{"compound": "alphaII-O5PV", "method": "DFT-PBEsol", "mean atomic volume [Å3/atom]": 11.5, "measured": "O5PV (Pnma): volume 11.87 Å³/atom (diffraction)"}
{"compound": "S2Sn", "space_group": "No. 225", "method": "PW91", "mean atomic volume [Å3/atom]": 22.9}
{"compound": "GaB4As5", "space_group": "Cm", "method": "PET-OMAD-S (machine-learned potential)", "mean atomic volume [Å3/atom]": 15.1}
{"compound": "IrLaO4Rb", "space_group": "No. 107", "method": "MACE-MPA-0 (machine-learned potential)", "mean atomic volume [Å3/atom]": 14.7}
{"compound": "LiMg2Pt", "space_group": "No. 225", "system": "(111)-plane biaxial strain: +1%", "method": "DFT-PBE", "mean atomic volume [Å3/atom]": 16.8}
{"compound": "Li3Sb", "space_group": "No. 123", "method": "DFT (LDA)", "mean atomic volume [Å3/atom]": 17.4, "measured": "Li3Sb (Fm-3m): volume 17.75 Å³/atom (diffraction)"}
{"compound": "Mg4PbSeTe4", "space_group": "No. 160", "method": "DFT (LDA)", "mean atomic volume [Å3/atom]": 33.4}
{"compound": "GeNi3RuSi3", "space_group": "No. 6", "method": "PET-OMat-S (machine-learned potential)", "mean atomic volume [Å3/atom]": 12.9}
{"compound": "Fe4PtPdNi2", "space_group": "Pmm2", "method": "EAM (force field)", "mean atomic volume [Å3/atom]": 12.1}
{"compound": "MoNbSe4", "space_group": "No. 187", "system": "(0001)-plane biaxial strain: -1.6%", "method": "PBE+D3(BJ)", "mean atomic volume [Å3/atom]": 19.9}
{"compound": "Al2BaO6Sn", "space_group": "No. 155", "system": "under 4.5 GPa", "method": "PET-OMat-S+D3(BJ) (machine-learned potential)", "mean atomic volume [Å3/atom]": 10.9}
{"compound": "Cr2MgO4", "space_group": "No. 227", "system": "uniaxially strained by -2.4% along [111]", "method": "DFT-PBEsol", "remark": "not the ground state", "mean atomic volume [Å3/atom]": 10.2, "measured": "unstrained Cr2MgO4 (Fd-3m): volume 10.32 Å³/atom (293 K, diffraction)"}